Calculated properties

Fe3Pt (Immm) by EAM (force field) -> Hill-averaged shear modulus G_H 92.98 GPa, Young's modulus (Voigt–Reuss–Hill average) 247.8 GPa, polycrystalline Poisson's ratio ν (Hill average) 0.333, longitudinal sound speed in the polycrystalline material 5.333 km/s, v_t (polycrystal) 2.672 km/s, elastic Debye temperature θ_D 394.6 K
Pb2NbIrO6 (Fm-3m) by BLYP -> Hill-averaged shear modulus G_H 46.64 GPa, Young's modulus (Voigt–Reuss–Hill average) 127.8 GPa, single-crystal elastic constant C11 271.0 GPa, single-crystal elastic constant C12 111.3 GPa, single-crystal elastic constant C44 32.03 GPa
Hf6VCrMn8 intermetallic (I4/mmm) by PET-OMat-S (machine-learned potential) -> Hill-averaged shear modulus G_H 57.79 GPa, Young's modulus (Voigt–Reuss–Hill average) 150.4 GPa, single-crystal elastic constant C11 197.4 GPa, single-crystal elastic constant C12 110.3 GPa, single-crystal elastic constant C13 68.66 GPa, single-crystal elastic constant C33 246.5 GPa
PtIr2NiGe4 (platinum iridium nickel germanide) (Pm) by PET-OMat-S (machine-learned potential) -> Hill-averaged shear modulus G_H 63.05 GPa, Young's modulus (Voigt–Reuss–Hill average) 165.6 GPa, polycrystalline Poisson's ratio ν (Hill average) 0.313, longitudinal sound speed in the polycrystalline material 4.355 km/s, v_t (polycrystal) 2.271 km/s, elastic Debye temperature θ_D 301.7 K
TaMoRuCo5 (Pmm2) by SevenNet-0 (machine-learned potential) -> Hill-averaged shear modulus G_H 57.74 GPa, Young's modulus (Voigt–Reuss–Hill average) 160.7 GPa, polycrystalline Poisson's ratio ν (Hill average) 0.392, longitudinal sound speed in the polycrystalline material 5.383 km/s, v_t (polycrystal) 2.269 km/s, elastic Debye temperature θ_D 329.6 K
Ag4WO5 (silver tungsten oxide) (I4/m) by PET-OMAD-S (machine-learned potential) -> Hill-averaged shear modulus G_H 39.99 GPa, Young's modulus (Voigt–Reuss–Hill average) 102.8 GPa, single-crystal elastic constant C11 99.90 GPa, single-crystal elastic constant C12 36.57 GPa, single-crystal elastic constant C13 57.23 GPa, single-crystal elastic constant C33 324.6 GPa
Be3Hg5S7Se (P3m1) by PET-OMat-S (machine-learned potential) -> Hill-averaged shear modulus G_H 16.92 GPa, Young's modulus (Voigt–Reuss–Hill average) 46.06 GPa, single-crystal elastic constant C11 64.31 GPa, single-crystal elastic constant C12 42.42 GPa, single-crystal elastic constant C13 43.36 GPa, single-crystal elastic constant C33 135.7 GPa
ScPtAuCu intermetallic (Pmmm) by PET-OMat-S (machine-learned potential) -> Hill-averaged shear modulus G_H 23.14 GPa, Young's modulus (Voigt–Reuss–Hill average) 65.70 GPa, polycrystalline Poisson's ratio ν (Hill average) 0.420, longitudinal sound speed in the polycrystalline material 3.618 km/s, v_t (polycrystal) 1.346 km/s, elastic Debye temperature θ_D 179.5 K
ScIn2AlN4 (scandium indium aluminum nitride) (I4/mmm) by MACE-MPA-0 (machine-learned potential) -> Hill-averaged shear modulus G_H 109.9 GPa, Young's modulus (Voigt–Reuss–Hill average) 278.4 GPa, single-crystal elastic constant C11 300.6 GPa, single-crystal elastic constant C12 141.9 GPa, single-crystal elastic constant C13 148.2 GPa, single-crystal elastic constant C33 313.9 GPa
GdTlS2 (gadolinium thallium sulfide) (R-3m) by PBEsol -> Hill-averaged shear modulus G_H 27.69 GPa, Young's modulus (Voigt–Reuss–Hill average) 70.05 GPa, single-crystal elastic constant C11 87.87 GPa, single-crystal elastic constant C12 25.80 GPa, single-crystal elastic constant C13 33.76 GPa, single-crystal elastic constant C33 84.94 GPa
B1 HLi by PET-OMat-S (machine-learned potential) -> Hill-averaged shear modulus G_H 40.10 GPa, Young's modulus (Voigt–Reuss–Hill average) 89.08 GPa, single-crystal elastic constant C11 82.81 GPa, single-crystal elastic constant C12 15.79 GPa, single-crystal elastic constant C44 45.21 GPa, polycrystalline Poisson's ratio ν (Hill average) 0.111 [experimental value: shear modulus = 35 GPa (polycrystal, 298 K, 7Li isotope, ultrasound), Young's modulus = 76 GPa (polycrystal, 298 K, 7Li isotope, ultrasound), C11 = 63.6 GPa (single crystal, ultrasonic sound velocity), C12 = 14.76 GPa (single crystal, 298 K, natural Li isotopes, adiabatic), C44 = 45.9 GPa (single crystal, 298 K, 7Li isotope, adiabatic), Poisson's ratio = 0.089 (polycrystal, 298 K, 7Li isotope, Voigt average of single-crystal constants, ultrasound)]
Ga5Al3PSb7 (Pmm2) by PET-OMAD-S (machine-learned potential) -> Hill-averaged shear modulus G_H 27.87 GPa, Young's modulus (Voigt–Reuss–Hill average) 70.95 GPa, polycrystalline Poisson's ratio ν (Hill average) 0.273, hardness (Vickers, empirical estimate) 4.208 GPa, longitudinal sound speed in the polycrystalline material 4.246 km/s, v_t (polycrystal) 2.372 km/s
Mg2NaAlSe4 (magnesium sodium aluminum selenide) (I-42m) by PBEsol -> Hill-averaged shear modulus G_H 11.37 GPa, Young's modulus (Voigt–Reuss–Hill average) 31.08 GPa, single-crystal elastic constant C11 65.74 GPa, single-crystal elastic constant C12 35.01 GPa, single-crystal elastic constant C13 37.27 GPa
ZrAgAl intermetallic (P-62m) by PET-OMAD-S (machine-learned potential) -> Hill-averaged shear modulus G_H 52.05 GPa, Young's modulus (Voigt–Reuss–Hill average) 136.1 GPa, single-crystal elastic constant C11 178.2 GPa, single-crystal elastic constant C12 72.85 GPa, single-crystal elastic constant C13 100.5 GPa, single-crystal elastic constant C33 155.3 GPa
AsLi3Se4 (P-43m) by MACE-MPA-0 (machine-learned potential) -> Hill-averaged shear modulus G_H 9.50 GPa, Young's modulus (Voigt–Reuss–Hill average) 24.43 GPa, single-crystal elastic constant C11 29.08 GPa, single-crystal elastic constant C12 13.89 GPa, single-crystal elastic constant C44 11.05 GPa, polycrystalline Poisson's ratio ν (Hill average) 0.285
Cd2HgMgSTe3 (Pm) by PET-OMat-S (machine-learned potential) -> Hill-averaged shear modulus G_H 13.22 GPa, Young's modulus (Voigt–Reuss–Hill average) 35.35 GPa, polycrystalline Poisson's ratio ν (Hill average) 0.337, longitudinal sound speed in the polycrystalline material 3.158 km/s, v_t (polycrystal) 1.565 km/s, elastic Debye temperature θ_D 162.6 K
KPtH3 (potassium platinum hydride) (P6_3/mmc) by PBEsol -> Hill-averaged shear modulus G_H 16.55 GPa, Young's modulus (Voigt–Reuss–Hill average) 42.39 GPa, single-crystal elastic constant C11 36.01 GPa, single-crystal elastic constant C12 14.06 GPa, single-crystal elastic constant C13 6.02 GPa, single-crystal elastic constant C33 242.7 GPa
Sc5Co4Pb intermetallic (P4/mmm) by SevenNet-l3i5 (machine-learned potential) -> Hill-averaged shear modulus G_H 24.46 GPa, Young's modulus (Voigt–Reuss–Hill average) 67.99 GPa, single-crystal elastic constant C11 167.5 GPa, single-crystal elastic constant C12 78.64 GPa, single-crystal elastic constant C13 74.98 GPa, single-crystal elastic constant C33 137.7 GPa
SC16 AsGa (Pa-3) by r2SCAN -> Hill-averaged shear modulus G_H 50.33 GPa, Young's modulus (Voigt–Reuss–Hill average) 120.9 GPa, single-crystal elastic constant C11 134.4 GPa, single-crystal elastic constant C12 33.87 GPa, single-crystal elastic constant C44 50.38 GPa, hardness (Vickers, empirical estimate) 7.600 GPa [experimental value: AsGa (F-43m): shear modulus = 47 GPa (polycrystal, 298 K), Young's modulus = 119 GPa (single crystal), Knoop hardness = 7.35 GPa (Knoop microindentation)]
RbAlHf2O6 (rubidium aluminum hafnium oxide) (P4/mmm) by MACE-MPA-0 (machine-learned potential) -> Hill-averaged shear modulus G_H 82.85 GPa, Young's modulus (Voigt–Reuss–Hill average) 209.0 GPa, single-crystal elastic constant C11 313.9 GPa, single-crystal elastic constant C12 71.05 GPa, single-crystal elastic constant C13 52.17 GPa, single-crystal elastic constant C33 334.9 GPa
Ag8Cd intermetallic (I4/mmm) by MACE-MPA-0 (machine-learned potential) -> Hill-averaged shear modulus G_H 24.48 GPa, Young's modulus (Voigt–Reuss–Hill average) 66.50 GPa, single-crystal elastic constant C11 121.7 GPa, single-crystal elastic constant C12 42.67 GPa, single-crystal elastic constant C13 69.95 GPa, single-crystal elastic constant C33 94.23 GPa
Zr2Sn2FeCo intermetallic (P42_12) by PET-OMat-S (machine-learned potential) -> Hill-averaged shear modulus G_H 62.62 GPa, Young's modulus (Voigt–Reuss–Hill average) 157.9 GPa, single-crystal elastic constant C11 183.5 GPa, single-crystal elastic constant C12 44.43 GPa, single-crystal elastic constant C13 84.03 GPa, single-crystal elastic constant C33 214.6 GPa
BaPt intermetallic (P6_3/mmc) by r2SCAN -> Hill-averaged shear modulus G_H 18.90 GPa, Young's modulus (Voigt–Reuss–Hill average) 50.81 GPa, single-crystal elastic constant C11 74.06 GPa, single-crystal elastic constant C12 40.55 GPa, single-crystal elastic constant C13 37.88 GPa, single-crystal elastic constant C33 117.7 GPa
Ti4Ag3AuGa8 intermetallic (I4/mmm) by MACE-MPA-0 (machine-learned potential) -> Hill-averaged shear modulus G_H 50.90 GPa, Young's modulus (Voigt–Reuss–Hill average) 131.8 GPa, single-crystal elastic constant C11 156.8 GPa, single-crystal elastic constant C12 67.88 GPa, single-crystal elastic constant C13 87.18 GPa, single-crystal elastic constant C33 170.3 GPa
Ga2HfMg2Rh2Zr (P-4m2) by PET-OMat-S (machine-learned potential) -> Hill-averaged shear modulus G_H 36.99 GPa, Young's modulus (Voigt–Reuss–Hill average) 100.3 GPa, single-crystal elastic constant C11 182.3 GPa, single-crystal elastic constant C12 55.84 GPa, single-crystal elastic constant C13 105.8 GPa, single-crystal elastic constant C33 144.8 GPa
AuCuIn2Pb4 intermetallic (P3m1) by PET-MAD-S 1.6 (machine-learned potential) -> Hill-averaged shear modulus G_H 13.58 GPa, Young's modulus (Voigt–Reuss–Hill average) 37.36 GPa, single-crystal elastic constant C11 64.28 GPa, single-crystal elastic constant C12 40.34 GPa, single-crystal elastic constant C13 42.48 GPa, single-crystal elastic constant C33 72.82 GPa
KHgF3 (potassium mercury fluoride) (Pm-3m) by vdW-DF3-opt2 -> Hill-averaged shear modulus G_H 12.23 GPa, Young's modulus (Voigt–Reuss–Hill average) 34.23 GPa, single-crystal elastic constant C11 98.21 GPa, single-crystal elastic constant C12 36.28 GPa, single-crystal elastic constant C44 5.80 GPa
Cu3Co4Ag intermetallic (Cm) by PET-OMat-S (machine-learned potential) -> Hill-averaged shear modulus G_H 55.22 GPa, Young's modulus (Voigt–Reuss–Hill average) 147.7 GPa, polycrystalline Poisson's ratio ν (Hill average) 0.337, longitudinal sound speed in the polycrystalline material 4.957 km/s, v_t (polycrystal) 2.458 km/s, elastic Debye temperature θ_D 357.4 K
Zr4PbCdC2 (zirconium lead cadmium carbide) (P-6m2) by PET-MAD-S 1.6 (machine-learned potential) -> Hill-averaged shear modulus G_H 53.57 GPa, Young's modulus (Voigt–Reuss–Hill average) 136.2 GPa, single-crystal elastic constant C11 202.3 GPa, single-crystal elastic constant C12 51.42 GPa, single-crystal elastic constant C13 54.30 GPa, single-crystal elastic constant C33 171.1 GPa
CSiTaW (R3m) by MACE-MPA-0 (machine-learned potential) -> Hill-averaged shear modulus G_H 55.72 GPa, Young's modulus (Voigt–Reuss–Hill average) 150.4 GPa, single-crystal elastic constant C11 264.3 GPa, single-crystal elastic constant C12 107.9 GPa, single-crystal elastic constant C13 129.5 GPa, single-crystal elastic constant C33 240.1 GPa
ZrSn5N8 (R-3m) by PET-OMat-S (machine-learned potential) -> Hill-averaged shear modulus G_H 95.75 GPa, Young's modulus (Voigt–Reuss–Hill average) 239.5 GPa, single-crystal elastic constant C11 307.2 GPa, single-crystal elastic constant C12 98.97 GPa, single-crystal elastic constant C13 82.85 GPa, single-crystal elastic constant C33 296.4 GPa
TiSn2O6 (titanium tin oxide) (P-31m), lattice parameters set to ZrSn2O6 values by MACE-MPA-0 (machine-learned potential) -> Hill-averaged shear modulus G_H 78.65 GPa, Young's modulus (Voigt–Reuss–Hill average) 194.5 GPa, single-crystal elastic constant C11 231.7 GPa, single-crystal elastic constant C12 93.27 GPa, single-crystal elastic constant C13 69.73 GPa, single-crystal elastic constant C33 188.8 GPa